Simulation summary

[HSE06] Zr5W2 (#166) (remark: doubtful: the cells may differ in a second way, such as a distortion that only some of them made, so their differences needn't come from the stated change): density of states within about 0.2 eV of the Fermi energy = 0.851 states/eV per atom
[BEEF-vdW] C3H6NSb (#15): calculated direct band gap = 3.764 eV
[LDA] Co2As (#139): atomic volume = 12.2 Å^3/atom; vs observed: Co2As (P-62m): volume 12.40 Å³/atom (diffraction)
[r2SCAN+D3(BJ)-ATM] SnPt2S3Se3 (#156): conduction-band effective mass = 0.49 m0
[SOGGA] MnFe2MgN (#123): formation energy from the elements = -0.20 eV per atom
[r2SCAN] CoCN2 (P63/mmc): bulk modulus B_0 = 178 GPa
[LDA] CsCuSe (#63): calculated VBM–CBM gap = 1.48 eV
[rev-vdW-DF2] Zr2GePTe2 (#115): density of states within about 0.2 eV of the Fermi energy = 0.267 states/eV per atom
[PBEsol] MgSbAlTe4 (#82) (remark: without LO-TO splitting): highest Γ-point phonon frequency = 307 cm^-1
[PET-OMAD-S (machine-learned potential)] GaBiV2O8 (#2): bulk modulus B_0 = 87 GPa
[MACE-MPA-0 (machine-learned potential)] YSc3AlN5 (#44): frequency of the lowest Γ-point optical mode (negative values denote imaginary frequencies) = -232.4 cm^-1
[r2SCAN] Pt2Te (#194): C33 = 215.7 GPa, C44 = 62.59 GPa, Hill-averaged Poisson ratio = 0.367, aggregate compressional wave velocity V_P = 3.924 km s⁻¹, transverse sound velocity v_t of the polycrystalline aggregate = 1.798 km s⁻¹, Debye temperature Θ_D from the average sound velocity = 223.9 K